Calculated properties

Compound, Space group, Case, experiment, Method, Remark, Result
Mg4Rh2SnGe, P-6m2, "(11-20) surface, 11.0 Å film", -, DFT-PBEsol, -, work function 4.2 eV
GeTe3Ti, -, "P_Te in a sheet, 1 in 24", -, DFT-r2SCAN, "doubtful: the cells may be in different spin or electronic states, so their differences needn't come from the stated change", density of states within about 0.4 eV of the Fermi level 0.612 states/eV per atom
strontium tungstate (SrWO4), C2/c, "Ti_W, 1 in 4", -, DFT-HSE06, -, lattice constant a 5.458 Å; lattice constant c 12.04 Å; mean distance from the doped site to its 4 nearest neighbours 1.837 Å; change in volume per atom 0.731 %
Ga5In3N8, Pm, "neutral V_In (site 1 of 3), 32-atom cell", -, r²SCAN+D3(BJ)-ATM, -, theoretical widest gap near the Fermi level 0.296 eV; theoretical gap between filled and empty levels 0.296 eV
BaOS2, Aea2, -, -, DFT-r2SCAN, -, energy of formation -1.2 eV/atom
Ag2HgI4, I-4, "neutral Ag vacancy (site 2 of 2), 35-atom cell", "Ag2HgI4 (I-4): band gap = 2.45 eV (nanostructure, diffuse reflectance)", r²SCAN+D4, -, theoretical widest gap near the Fermi level 1.679 eV; theoretical gap between filled and empty levels 0.000 eV
CuPd2Sn, P4/mmm, "neutral Cu_Sn, 32-atom cell", -, vdW-DF3-opt1, "doubtful: the average over energy may be far from the value at the Fermi level itself, and can even change the other way", density of states within about 0.4 eV of the Fermi level 0.343 states/eV per atom
Ge2HfO6Ti, R3m, "(11-20) surface plane, 8.4 Å film", -, DFT-HSE06, -, electron affinity 2.4 eV
Ag2CoF7Sc, Imma, -, -, r²SCANh, not the ground state; doubtful: the result may owe much to the strain of another method's geometry, theoretical widest gap near the Fermi level 1.966 eV; theoretical gap between filled and empty levels 1.966 eV
Nb3S12V, P1, -, -, rev-vdW-DF2, -, density 3.979 g/cm³; mean distance to the nearest neighbour 2.238 Å; lattice constant a 4.943 Å; lattice constant b 6.690 Å; lattice constant c 9.081 Å; mean distance from Nb to its 8 nearest neighbours 2.559 Å
trichromium silicide (Cr3Si), Pm-3n, "Fe_Si, 1 in 8", -, DFT-PBEsol, -, substitution energy 2.0 eV
InGa4P4Sb, Imm2, "(100) surface, 6.0 Å film", -, DFT-HSE06, -, mean distance to the nearest neighbour 2.399 Å; distance between the film's outermost nuclei 5.096 Å; shortest distance between two atoms 2.327 Å
Br5Cs3Li2, Cm, "Se_Br (3-fold site), 1 in 15", -, DFT-HSE06, -, substitution energy 2.6 eV
CaIrMg4, Pmma, "neutral Ca_Ir, 24-atom cell", -, r²SCAN+rVV10, -, density of states within about 0.4 eV of the Fermi level 0.538 states/eV per atom
RhRuVZn, F-43m, "Mo_V, 1 in 8", -, r²SCAN+D3(BJ)-ATM, -, substitution energy 1.4 eV
Cu8Si, I4/mmm, "(110) surface plane, 16.0 Å film", -, DFT-HSE06, -, density of states within about 0.2 eV of the Fermi level 0.249 states/eV per atom
Au7Cu2, P-31m, "Zn_Au (next to 6 Au and 6 Cu), 1 in 21", -, r²SCAN+SOC, -, density of states within about 0.4 eV of the Fermi level 0.291 states/eV per atom
YPtAg, Cmcm, "(010) surface, 9.5 Å film", -, DFT-HSE06, doubtful: it includes the strain energy of another functional's geometry, surface energy 1.5 J/m2
As2Cu3K2Rb, R-3m, "Sn_As, 1 in 8", -, optB88-vdW, doubtful: it includes the strain energy of another functional's geometry, substitution energy 1.8 eV
KNa4I5, Immm, "(100) surface, 4.6 Å film", -, TASK, doubtful: the result may have an error that comes from the set-up or the analysis, theoretical smallest direct gap 5.956 eV
CuNiYZn, R3m, "neutral Ni_Y, 32-atom cell", -, DFT-r2SCAN, -, mean outward shift of the defect site's first shell of neighbours -0.069 Å; largest shift of a host atom 0.466 Å
Ca2O6RhRu, C2/m, "(110) surface plane, 8.9 Å film", -, DFT-PBEsol, doubtful, theoretical band gap 0.0 eV
Ge8S3Se4Te, Cm, "Sb_Se (site 2 of 4), 1 in 12", -, DFT-HSE06, -, theoretical widest gap near the Fermi level 0.368 eV; theoretical gap between filled and empty levels 0.000 eV
Ba2Lu2O5, P4/mmm, -, -, DFT-HSE06, -, lattice constant a 4.311 Å; lattice constant c 8.357 Å
Ca5ZnO6, C2/m, "(010) surface, 10.0 Å film", -, vdW-DF3-opt2, -, theoretical band gap 1.8 eV
Mo3Se10W2, -, "Ta_Mo (site 3 of 3) in a sheet, 11.1% Ta", -, DFT-r2SCAN, -, work function 5.5 eV
TaNb3Ga2, Amm2, -, -, N12, -, density of states within about 0.4 eV of the Fermi level 0.865 states/eV per atom; energy of mixing from Nb2Ga and Ta2Ga in the I4/mmm structure 1.100 meV/atom
Hf2TeSe, Pc, -, -, PET-OMat-S (machine-learned potential), -, transverse speed of sound in a polycrystal 2.389 km/s; elastic Debye temperature 284.1 K
As3BGa4Sb2, R3m, "neutral V_As (site 1 of 3), 40-atom cell", -, DFT-PBEsol, "doubtful: the moment doesn't fit the electron count, so bands are partly filled on this k-mesh", net spin moment of the cell 0.556 μB; largest spin moment on one atom 0.075 μB
Zr4NiZn3, P4/mmm, "Cu substituting for Zn (site 2 of 2), 1 in 12", -, r²SCAN+SOC, doubtful: it includes the strain energy of another functional's geometry, substitution energy 0.4 eV
AlBa4Zn, P4/mmm, "neutral Ar_i, 24-atom cell", -, DFT-HSE06, -, density of states within about 0.4 eV of the Fermi level 0.721 states/eV per atom
AlFeMnNb, F-43m, "(110) surface plane, 4.2 Å film", -, r²SCAN+SOC, -, work function 4.4 eV